{"formula": "GaIn₂N₃", "sg": "P3m1", "case": "(112̄0) surface plane, 6.8 Å thick layer", "xc": "GGA-PBEsol", "theoretical minimum direct energy gap [eV]": 0.861}
{"formula": "GaAlH₆", "sg": "Imma", "case": "substitutional tin on the aluminum site, 1 out of 4", "xc": "GGA-PBE", "energy of substitution [eV]": 2.2}
{"formula": "Al₄CuRh", "sg": "I422", "case": "(100) surface plane, 9.0 Å thick layer", "xc": "GGA-PBEsol", "mean nearest-neighbour (NN) spacing [Å]": 2.477, "separation of the film's two opposite outermost atomic planes [Å]": 7.639, "shortest interatomic distance [Å]": 2.439}
{"formula": "Bi2Te3", "sg": "R-3m", "case": "sheet, 1 layer", "xc": "PBE+D3(BJ)", "harmonic mean of the directional hole effective masses [m₀]": 0.580}
{"formula": "Pt₄Se₃S₃Te₂", "case": "sheet", "xc": "PET-MAD-S 1.6+D3(BJ) (machine-learned potential)", "mixing energy relative to isostructural Pt₂Se₃Te and Pt₂S₃Te sheets [meV per atom]": 3.509}
{"formula": "PtS2", "sg": "Pnnm", "case": "(001) surface, 9.2 Å film", "xc": "GGA-PBE", "theoretical E_gap [eV]": 0.0, "experiment": "bulk PtS2 (P-3m1): band gap = 0.95 eV"}
{"formula": "TaAg3", "sg": "Pm-3m", "case": "(111) surface, 9.6 Å film", "xc": "WC", "remark": "doubtful: it includes the strain energy of another functional's geometry", "γ_surf [J/m^2]": 1.2}
{"formula": "Ni₃PtFe₂", "sg": "P4/mmm", "case": "(110) surface plane, 3.6 Å thick layer", "xc": "WC", "theoretical E_gap [eV]": 0.0}
{"formula": "W3MoSi8", "sg": "Pmmm", "case": "In substituting for Si (next to 5 Si and 5 W), 1 in 16", "xc": "GGA-PBE", "D(E) averaged from about 0.4 eV below to about 0.4 eV above E_F [states/eV per atom]": 0.195}
{"formula": "WC-type MoN", "sg": "P-6m2", "xc": "GGA-PBEsol", "V/N [A^3/atom]": 10, "experiment": "MoN (P63mc): volume = 10.01 Å³/atom (diffraction)"}
{"formula": "dhcp Al", "sg": "P63/mmc", "case": "neutral Al interstitial, 36-atom cell, from the pure elements", "xc": "r²SCAN", "remark": "doubtful", "E_f [eV]": 3.8}
{"formula": "Cr₂F₃Cl₃", "case": "substitutional cobalt on the chromium site in a sheet, doped with 25% cobalt", "xc": "HSE", "remark": "doubtful", "theoretical largest eigenvalue gap in the neighborhood of the Fermi level [eV]": 1.504}
{"formula": "L12 Ni₃Cu", "xc": "PET-OMat-S (machine-learned potential)", "V/N [A^3/atom]": 11}
{"formula": "Cu₂SrSb₂", "sg": "P4/nmm", "case": "(100) surface plane, 6.8 Å thick layer", "xc": "GGA-PBEsol", "D(E) averaged from about 0.2 eV below to about 0.2 eV above E_F [states/eV per atom]": 0.409}
{"formula": "galena (lead sulphide)", "case": "(001) surface plane, 11.8 Å thick layer", "xc": "LAK", "CBM depth below vacuum [eV]": 2.7, "experiment": "PbS (Fm-3m): electron affinity = 4.6 eV (300 K)"}
{"formula": "Ge₂BiSbTe₅", "sg": "Cm", "case": "(010) surface plane, 12.3 Å thick layer", "xc": "GGA-PBEsol", "remark": "doubtful: it includes the strain energy of another functional's geometry", "γ_surf [J/m^2]": 0.2}
{"formula": "CdCa₃F₈", "sg": "Pm3̄m", "xc": "PET-OMat-S (machine-learned potential)", "enthalpy of mixing ΔH_mix from the Fm3̄m end members CaF₂ and CdF₂ [meV per atom]": -0.343}
{"formula": "rosiaite (lead metaantimonate)", "xc": "GGA-PBEsol", "lattice parameter a [Å]": 5.334, "c-axis length [Å]": 5.366, "calculated density [g cm⁻³]": 6.866, "mean nearest-neighbour (NN) spacing [Å]": 2.070, "mean separation ⟨d⟩ between antimony and its 6 closest neighbors [Å]": 2.010, "experiment": "a = 5.3, c = 5.37 Å (PbSb2O6 type)"}
{"formula": "Sn₂GeSi", "sg": "Cm", "case": "(010) surface plane, 11.0 Å thick layer", "xc": "revPBE", "electron work function [eV]": 4.0}
{"formula": "In₅P₄As", "sg": "R3m", "case": "(112̄0) surface plane, 8.5 Å thick layer", "xc": "MACE-MPA-0 (machine-learned potential)", "γ_surf [J/m^2]": 0.5}
{"formula": "PtMo", "case": "(100) film, film thickness ca. 9 Å, {0001} surface in the underlying hexagonal setting, Ni substitution at the outermost Mo positions", "xc": "GGA-PBEsol", "electron work function [eV]": 5.0}
{"formula": "InN (indium(III) nitride)", "case": "(112̄0) surface plane, 5.3 Å thick layer", "xc": "HSE", "VBM depth below vacuum [eV]": 5.9}
{"formula": "LaSr", "sg": "P6̄m2", "xc": "optB88-vdW", "remark": "doubtful: it includes the strain energy of another functional's geometry", "ΔH_f [eV/atom]": 0.1}
{"formula": "BiP", "sg": "R3m", "xc": "GGA-PBEsol", "lattice parameter a [Å]": 4.065, "c-axis length [Å]": 10.37, "calculated density [g cm⁻³]": 8.059, "mean nearest-neighbour (NN) spacing [Å]": 2.745, "shortest interatomic distance [Å]": 2.745}